| compound | symmetry | system | method | result | expt. |
|---|---|---|---|---|---|
| 4H-Ag | - | - | GFN1-xTB (tight binding) | elastic constant C44 23.34 GPa | - |
| Al₃PAs₂ | P3m1 | - | GFN1-xTB (tight binding) | elastic constant C44 26.41 GPa; Poisson's ratio (Hill average) 0.303; Vickers hardness (empirical estimate) 4.689 GPa; longitudinal speed of sound in a polycrystal 5.708 km/s; transverse speed of sound in a polycrystal 3.037 km/s; elastic Debye temperature 363.2 K | - |
| Al2NP | P3m1 | - | PET-OMat-S (machine-learned potential) | elastic constant C44 53.13 GPa; Poisson's ratio (Hill average) 0.278; Vickers hardness (empirical estimate) 8.882 GPa; longitudinal speed of sound in a polycrystal 8.426 km/s; transverse speed of sound in a polycrystal 4.673 km/s; elastic Debye temperature 624.9 K | - |
| NbWO4 | I-4m2 | - | PET-MAD-S 1.6 (machine-learned potential) | elastic constant C44 25.90 GPa; Poisson's ratio (Hill average) 0.313; longitudinal speed of sound in a polycrystal 6.124 km/s; transverse speed of sound in a polycrystal 3.195 km/s; elastic Debye temperature 473.6 K | - |
| Zn₅S₃Te₂ | R3m | - | PET-OMat-S (machine-learned potential) | elastic constant C44 21.82 GPa; Poisson's ratio (Hill average) 0.294; longitudinal speed of sound in a polycrystal 4.302 km/s; transverse speed of sound in a polycrystal 2.324 km/s; elastic Debye temperature 268.4 K | - |
| Ga7N6As | R3m | - | PET-OMAD-S (machine-learned potential) | elastic constant C44 48.35 GPa; Poisson's ratio (Hill average) 0.324; longitudinal speed of sound in a polycrystal 6.091 km/s; transverse speed of sound in a polycrystal 3.111 km/s; elastic Debye temperature 445.7 K | - |
| L12 Pt₃Cd | - | - | r2SCAN | elastic constant C44 76.89 GPa; Poisson's ratio (Hill average) 0.376; longitudinal speed of sound in a polycrystal 4.011 km/s; transverse speed of sound in a polycrystal 1.791 km/s; elastic Debye temperature 238.1 K | - |
| Fe4CoNi5 | P4/mmm | - | EAM (force field) | elastic constant C44 105.6 GPa; Poisson's ratio (Hill average) 0.325; longitudinal speed of sound in a polycrystal 5.139 km/s; transverse speed of sound in a polycrystal 2.615 km/s; elastic Debye temperature 389.3 K | - |
| Sn₂GeSi | P4̄m2 | - | PET-MAD-S 1.6 (machine-learned potential) | elastic constant C44 32.08 GPa; Poisson's ratio (Hill average) 0.305; Vickers hardness (empirical estimate) 3.666 GPa; longitudinal speed of sound in a polycrystal 4.165 km/s; transverse speed of sound in a polycrystal 2.207 km/s; elastic Debye temperature 241.4 K | - |
| NaCl-type YS | - | - | optB88-vdW | elastic constant C44 23.13 GPa; Poisson's ratio (Hill average) 0.294; longitudinal speed of sound in a polycrystal 5.755 km/s; transverse speed of sound in a polycrystal 3.108 km/s; elastic Debye temperature 373.3 K | C44 30 GPa, Poisson's ratio 0.284 (NaCl type, polycrystal), longitudinal speed of sound 5794 m/s, or 5.794 km/s (NaCl type, polycrystal), transverse speed of sound 3.181 km/s (single crystal, isotropic average of ultrasonic single-crystal elastic constants), Debye temperature 387 K (NaCl structure, from elastic constants) |
| Ru-Rh-Ni-Al compound RuRhNiAl | F4̄3m | - | PBEsol | elastic constant C44 162.4 GPa; largest spin moment on one atom 0.238 μB; Drude plasma energy (mean over directions) 4.200 eV; resistivity times mean free path, ρλ (mean over directions) 7.741 10⁻¹⁶ Ω m²; Poisson's ratio (Hill average) 0.319; longitudinal speed of sound in a polycrystal 6.033 km/s | - |
| MoSSe | P3m1 | - | optB88-vdW | elastic constant C44 14.03 GPa | - |
| Cd₇S₂Se₅ | R3̄m | - | MACE-MPA-0 (machine-learned potential) | elastic constant C44 29.09 GPa | - |
| KLaZr₂O₆ (potassium lanthanum zirconium oxide) | P4/mmm | - | SevenNet-0+D3(BJ) (machine-learned potential) | elastic constant C44 62.18 GPa; Poisson's ratio (Hill average) 0.293; longitudinal speed of sound in a polycrystal 7.133 km/s; transverse speed of sound in a polycrystal 3.861 km/s; elastic Debye temperature 527.8 K | - |
| Al6P5As | P3m1 | - | GFN1-xTB (tight binding) | elastic constant C44 31.47 GPa; Poisson's ratio (Hill average) 0.278; Vickers hardness (empirical estimate) 5.442 GPa; longitudinal speed of sound in a polycrystal 6.812 km/s; transverse speed of sound in a polycrystal 3.779 km/s; elastic Debye temperature 450.9 K | - |
| Mo₃RuPd₂Si₃ (molybdenum ruthenium palladium silicide) | P3m1 | - | PET-OMat-S (machine-learned potential) | elastic constant C44 26.69 GPa | - |
| SmTiO₂S | P4/mmm | - | MACE-MPA-0 (machine-learned potential) | elastic constant C44 24.79 GPa; Poisson's ratio (Hill average) 0.343; longitudinal speed of sound in a polycrystal 6.076 km/s; transverse speed of sound in a polycrystal 2.968 km/s; elastic Debye temperature 403.9 K | - |
| MgZnSc4O8 | F-43m | - | PBEsol | elastic constant C44 91.12 GPa | - |
| Pd4GeSi3 | R3 | - | SevenNet-0 (machine-learned potential) | elastic constant C44 12.39 GPa | - |
| HgZnSTe | P4̄m2 | - | Stillinger-Weber (force field) | elastic constant C44 27.97 GPa; Poisson's ratio (Hill average) 0.349; longitudinal speed of sound in a polycrystal 3.814 km/s; transverse speed of sound in a polycrystal 1.837 km/s; elastic Debye temperature 206.5 K | - |
| RhAl | Pm-3m | on the lattice of NiAl | LDA | elastic constant C44 187.3 GPa; Poisson's ratio (Hill average) 0.312; longitudinal speed of sound in a polycrystal 7.891 km/s; transverse speed of sound in a polycrystal 4.129 km/s; elastic Debye temperature 611.4 K | - |
| Cd₂SSe | R3̄m | - | SevenNet-0 (machine-learned potential) | elastic constant C44 21.85 GPa; Poisson's ratio (Hill average) 0.344; longitudinal speed of sound in a polycrystal 3.928 km/s; transverse speed of sound in a polycrystal 1.918 km/s; elastic Debye temperature 227.9 K | - |
| Cd₂AsCl | P3m1 | - | PBE+D3(BJ) | elastic constant C44 5.12 GPa; Poisson's ratio (Hill average) 0.402; longitudinal speed of sound in a polycrystal 2.886 km/s; transverse speed of sound in a polycrystal 1.167 km/s; elastic Debye temperature 127.4 K | - |
| Pb₅STe₄ | I4/mmm | - | PET-MAD-S 1.6 (machine-learned potential) | elastic constant C44 9.74 GPa; Poisson's ratio (Hill average) 0.282; longitudinal speed of sound in a polycrystal 2.919 km/s; transverse speed of sound in a polycrystal 1.609 km/s; elastic Debye temperature 165.6 K | - |